DFT results

Cr3Co3Bi2 (space group P-6m2) by PBEsol => magnetic moment 0.35 μB per atom
Mn2Te3O9 (space group P6_3/m, #176) by r²SCAN => magnetic moment 0.57 μB per atom
TiV3O8 (space group P2/m) by AM05 => magnetic moment 0.25 μB per atom
olivine-type LiCoPO4, uniaxial strain ∥ [010]: +3% by PBE => magnetic moment 0.43 μB per atom [measured: unstrained LiCoPO4 (olivine, orthorhombic, Pnma): saturation moment per atom = 0.5143 μB (along b, pulsed-field magnetization)]
BaSrMn2O6 (space group P-6m2), spins alternating (0001) planes by PBEsol+U => magnetic moment 0.00 μB per atom
Mo3Co2Al6 (space group P-1, #2) by PBE => magnetic moment 0.00 μB per atom
NiFe (space group R-3m, #166) by PBEsol => magnetic moment 1.60 μB per atom [measured: Fe0.5Ni0.5 (alloy, Fm-3m): saturation moment per atom = 1.69 μB (experimental value quoted from Swartzendruber et al.)]
FeCoNi2 (space group R-3m, #166), ε_biax = -1% in the (0001) plane by r²SCAN => magnetic moment 1.47 μB per atom
Co4MnC2P (space group I4/mcm, #140) by PBE => magnetic moment 0.68 μB per atom
WCrTe4 (space group P-6m2), +2.4% biaxial strain in the (0001) plane, other dimensions held by rev-vdW-DF2 => magnetic moment 0.34 μB per atom
BaP2Cr2O8 (space group P1, #1) by PBE+U => magnetic moment 0.61 μB per atom
Ti3ReS7Te (space group P3m1, #156) by PBEsol => magnetic moment 0.00 μB per atom
Cu2Bi2Cr2O9 (space group P21/c) by PBE+U => magnetic moment 0.00 μB per atom
Zr2CoGe4 (space group Cmcm, #63) by PBE => magnetic moment 0.00 μB per atom
MnRhB2P2 (space group Pm, #6) by PBE => magnetic moment 0.34 μB per atom
CaCoO3 (space group Pm-3m, #221) by PBEsol (remark: doubtful) => magnetic moment 0.49 μB per atom
K2Mn6O7 (space group P4_2/mnm, #136) by r²SCAN => magnetic moment 0.00 μB per atom
Co3Pt2Cu3 (space group P4mm, #99) by PBEsol => magnetic moment 0.71 μB per atom
TiMnMoO7 (space group P-1, #2) by r²SCAN => magnetic moment 0.30 μB per atom
CoAgCu3 (space group I4mm, #107), ε_biax = +0.8% in the (001) plane by PBEsol => magnetic moment 0.32 μB per atom
Mn2VSbS5, 2D sheet by PBEsol => magnetic moment 1.23 μB per atom
CsRb2Co2F9 (space group P6_3/mmc, #194) by PBE+U => magnetic moment 0.57 μB per atom
FeNi2 (space group Fd-3m) by LAK => magnetic moment 1.45 μB per atom [measured: FeNi2 (alloy, Fm-3m): saturation moment per atom = 1.444 μB (2 K, SQUID)]
NiPt2 (space group Fm-3m, #225) by PBEsol => magnetic moment 0.54 μB per atom